- Cd$_{2}$MnS$_{3}$ in P3m1: SevenNet-l3i5+D3(BJ) (machine-learned potential) (remark: not the ground state) c$_{44}$ 10.48 GPa, VRH Poisson's ratio 0.414
- ordered Cd$_{0.2}$Zn$_{0.8}$Se$_{0.6}$Te$_{0.4}$ in R3m: Stillinger-Weber (force field) c$_{44}$ 22.07 GPa
- Au$_{2}$CuSn$_{3}$ in P$\bar{3}$m1: PET-OMAD-S (machine-learned potential) c$_{44}$ 31.97 GPa
- ordered PtS$_{0.5}$SeTe$_{0.5}$ in P3m1: PBE+D3(BJ) c$_{44}$ 48.03 GPa, VRH Poisson's ratio 0.248
- wurtzite GaN in P63mc: MACE-MPA-0 (machine-learned potential) c$_{44}$ 83.62 GPa, VRH Poisson's ratio 0.230, longitudinal sound velocity v$_{l}$ (polycrystalline) 6.994 km/s, polycrystalline shear wave velocity 4.139 km/s, θ$_{D}$ from elastic constants 601.8 K [lab value: C44 = 105 GPa (298 K), Poisson's ratio = 0.18 (single crystal, 298 K), longitudinal speed of sound = 7.8 km/s (from the single-crystal elastic constants), transverse speed of sound = 4.444 km/s (single crystal, average of measured single-crystal elastic constants), Debye temperature = 600 K (wurtzite)]
- Pb$_{2}$TiVO$_{6}$ in P4/mmm: SevenNet-l3i5 (machine-learned potential) c$_{44}$ 78.49 GPa
- ordered Hf$_{0.75}$Zr$_{0.25}$NbN$_{2}$ in P$\bar{6}$m2: PET-MAD-S 1.6 (machine-learned potential) c$_{44}$ 164.0 GPa, highest Gamma-point phonon wavenumber of the calculated cell 665.7 1/cm, enthalpy of mixing ΔH$_{mix}$ from the P$\bar{6}$m2 end members HfNbN$_{2}$ and ZrNbN$_{2}$ -0.815 meV atom⁻¹, VRH Poisson's ratio 0.198, longitudinal sound velocity v$_{l}$ (polycrystalline) 6.788 km/s, polycrystalline shear wave velocity 4.165 km/s
- VNbO4 in I41md: SevenNet-l3i5 (machine-learned potential) c$_{44}$ 41.58 GPa, VRH Poisson's ratio 0.354
- NbVC in P3m1: PET-OMat-S (machine-learned potential) c$_{44}$ 55.69 GPa
- Ni$_{3}$Al$_{5}$ in P4/mmm: MACE-MPA-0 (machine-learned potential) c$_{44}$ 57.38 GPa, VRH Poisson's ratio 0.344
- Ga$_{5}$AlN$_{5}$P in P3m1: MACE-MPA-0 (machine-learned potential) c$_{44}$ 64.00 GPa, VRH Poisson's ratio 0.257, calculated Vickers hardness (empirical relation) 11.35 GPa
- TiMoN in I4$_{1}$md: MACE-MPA-0 (machine-learned potential) c$_{44}$ 100.3 GPa, VRH Poisson's ratio 0.325, longitudinal sound velocity v$_{l}$ (polycrystalline) 7.069 km/s, polycrystalline shear wave velocity 3.598 km/s, θ$_{D}$ from elastic constants 522.1 K
- LiCo$_{2}$ in P6$_{3}$/mmc: MACE-MPA-0 (machine-learned potential) c$_{44}$ 39.31 GPa, VRH Poisson's ratio 0.291
- Sc$_{3}$PO$_{7}$ in R3m: SevenNet-0 (machine-learned potential) c$_{44}$ 45.64 GPa, highest Gamma-point phonon wavenumber of the calculated cell 984.1 1/cm, VRH Poisson's ratio 0.380, longitudinal sound velocity v$_{l}$ (polycrystalline) 6.886 km/s, polycrystalline shear wave velocity 3.025 km/s, θ$_{D}$ from elastic constants 427.1 K
- GaAl$_{5}$P$_{3}$As$_{3}$ in P3m1: GFN1-xTB (tight binding) c$_{44}$ 27.83 GPa, VRH Poisson's ratio 0.289, calculated Vickers hardness (empirical relation) 4.991 GPa
- RbAlHf$_{2}$S$_{6}$ in P4/mmm: SevenNet-l3i5+D3(BJ) (machine-learned potential) c$_{44}$ 17.61 GPa, highest Gamma-point phonon wavenumber of the calculated cell 429.3 1/cm, VRH Poisson's ratio 0.296, longitudinal sound velocity v$_{l}$ (polycrystalline) 4.998 km/s, polycrystalline shear wave velocity 2.688 km/s, θ$_{D}$ from elastic constants 306.1 K